{"formula": "hexagonal titanium diboride", "case": "+3.6% uniaxial strain parallel to [11-20]", "xc": "PET-OMat-S (machine-learned potential)", "volume per atom [Å³ per atom]": 9, "observed": "unstrained TiB2 (P6/mmm): volume = 8.59 Å³/atom (diffraction)"}
{"formula": "MgHfPb2O6", "sg": "F-43m", "xc": "hybrid DFT (HSE06)", "volume per atom [Å³ per atom]": 14}
{"formula": "Ir3Pd", "sg": "Pmmn, no. 59", "xc": "HSEsol", "volume per atom [Å³ per atom]": 14}
{"formula": "Cd2Hg3S2Se2Te", "sg": "Pm, no. 6", "case": "at p = 4.5 GPa", "xc": "DFT (PBEsol)", "volume per atom [Å³ per atom]": 26}
{"formula": "Sr4In2Au6Sn3Ge5", "sg": "Fmm2", "xc": "PET-MAD-S 1.6 (machine-learned potential)", "volume per atom [Å³ per atom]": 24}
{"formula": "Te6Ti3V", "sg": "R-3, no. 148", "xc": "DFT (r2SCAN)", "volume per atom [Å³ per atom]": 26}
{"formula": "C14H6Mn2O6", "sg": "P-1, no. 2", "case": "at p = 6 GPa", "xc": "HSE06+D3", "volume per atom [Å³ per atom]": 10, "observed": "C14H6Mn2O6 (P-1) at ambient pressure: volume = 12.14 Å³/atom (150 K, diffraction)"}
{"formula": "Ni9TiYZr", "sg": "R3m, no. 160", "case": "biaxially strained by +1% in the (0001) plane", "xc": "SevenNet-0 (machine-learned potential)", "volume per atom [Å³ per atom]": 14}
{"formula": "Ga2Ni3Pd3", "sg": "Pmmm, no. 47", "xc": "DFT (PBEsol)", "volume per atom [Å³ per atom]": 13}
{"formula": "CdPb4S3Se2", "sg": "I4/mmm, no. 139", "case": "-2.4% uniaxial strain parallel to [001]", "xc": "DFT (r2SCAN)", "volume per atom [Å³ per atom]": 26}
{"formula": "Al3As2B4Sb5", "sg": "Imm2, no. 44", "xc": "DFT (r2SCAN)", "volume per atom [Å³ per atom]": 21}
{"formula": "GaSe2Ta2", "sg": "R-3m, no. 166", "case": "biaxially strained by -1.5% in the (0001) plane", "xc": "r2SCAN+D3(BJ)", "volume per atom [Å³ per atom]": 19}